[DFT-PBEsol] C2 Hf1 N3 Zr4 (R-3m, no. 166): ΔH_f = -1.75 eV per atom
[AM05] Al2 C2 La3 Ti3 (P4mm, no. 99) (remark: doubtful: it includes the strain energy of another functional's geometry): ΔH_f = -0.16 eV per atom
[PW91] Hf1 Si6 Ta1 V1 (P2, no. 3) (remark: doubtful: it includes the strain energy of another functional's geometry): ΔH_f = -0.43 eV per atom
[DFT (LDA)] Ge1 O2 Sn1 (Cm, no. 8) (remark: doubtful: it includes the strain energy of another functional's geometry): ΔH_f = -1.33 eV per atom
[PET-OMat-S (machine-learned potential)] AgCu4Al5 (C2/m): ΔH_f = -0.17 eV per atom
[DFT-PBE] CaCuSnO4 (I4mm): ΔH_f = -1.41 eV per atom
[DFT (LDA)] wurtzite GaSb (P63mc): ΔH_f = -0.11 eV per atom [measured: GaSb (F-43m): formation enthalpy = -41.9 kJ/mol, or -0.217 eV per atom]
[rVV10] S1 Sb4 Se1 (Pc, no. 7) (remark: doubtful: it includes the strain energy of another functional's geometry): ΔH_f = 0.02 eV per atom
[SevenNet-l3i5 (machine-learned potential)] half-Heusler MnPtSb: ΔH_f = -0.40 eV per atom
[DFT (r2SCAN)] C5 Ta2 Ti2 V1 (R-3m, no. 166): ΔH_f = -0.84 eV per atom
[r²SCAN+rVV10] Al1 In1 O3 (R3c, no. 161) (remark: doubtful: it includes the strain energy of another functional's geometry): ΔH_f = -2.63 eV per atom
[DFT (r2SCAN)] Bi3 F3 Ga2 In2 (R3, no. 146) (remark: doubtful: it includes the strain energy of another functional's geometry): ΔH_f = -0.90 eV per atom
[PET-OMAD-S+D3(BJ) (machine-learned potential)] Ga1 In1 S2 (P-6m2, no. 187): ΔH_f = -0.64 eV per atom
[MACE-MPA-0 (machine-learned potential)] TaCu (C2/m): ΔH_f = 0.24 eV per atom
[DFT-PBE] Mo1 O6 W1 (P21/m, no. 11) (remark: doubtful: it includes the strain energy of another functional's geometry): ΔH_f = -2.01 eV per atom
[DFT-PBEsol] C2 Nb1 W1 (P4/mmm, no. 123): ΔH_f = -0.23 eV per atom
[DFT (r2SCAN)] ScGaBiAlO6 (R3): ΔH_f = -2.54 eV per atom
[SevenNet-0 (machine-learned potential)] AlGaZnO4 (R3m): ΔH_f = -2.08 eV per atom
[DFT (r2SCAN)] Ge1 Hf1 O4 (P21, no. 4) (remark: doubtful: it includes the strain energy of another functional's geometry): ΔH_f = -2.63 eV per atom
[SevenNet-0+D3(BJ) (machine-learned potential)] Ga7 In1 S1 Se7 (P3m1, no. 156): ΔH_f = -0.58 eV per atom
[r²SCAN+SOC] Y4AgHg2Ga (R-3m) (remark: doubtful: it includes the strain energy of another functional's geometry): ΔH_f = -0.60 eV per atom
[PW91] K1 Re2 S6 (Fd-3m, no. 227) (remark: doubtful: it includes the strain energy of another functional's geometry): ΔH_f = -0.20 eV per atom
[DFT (r2SCAN)] AuCu3-type YTl3 (remark: doubtful: it includes the strain energy of another functional's geometry): ΔH_f = -0.33 eV per atom
[SevenNet-l3i5 (machine-learned potential)] Al1 Eu1 P2 Zn1 (P2/m, no. 10) (remark: doubtful: it relaxed to a cell whose proportions differ from the given one's by over 8%): ΔH_f = -0.74 eV per atom
[PBE+U] Ba2 Gd1 O6 W1 (I4/mmm, no. 139): ΔH_f = -3.12 eV per atom
[DFT (LDA)] Zr3Hg (Pm-3n): ΔH_f = -0.38 eV per atom
[DFT (r2SCAN)] Al1 Bi1 Ca4 (P4mm, no. 99): ΔH_f = -0.48 eV per atom
[DFT-PBE] Hf3ZrC2N2 (P4mm): ΔH_f = -1.43 eV per atom
[PET-OMAD-S (machine-learned potential)] Li1 Se8 W6 (R-3, no. 148): ΔH_f = -0.45 eV per atom
[DFT-PBEsol] Ca1 Cd2 (P6/mmm, no. 191): ΔH_f = -0.34 eV per atom
[TPSS] C1 N2 Zr3 (C2/m, no. 12), C2/m-type order, 44% pairs of dissimilar atoms (remark: doubtful: it includes the strain energy of another functional's geometry): ΔH_f = -1.62 eV per atom
[DFT-PBE] iron palladium (R-3m, no. 166): ΔH_f = 0.02 eV per atom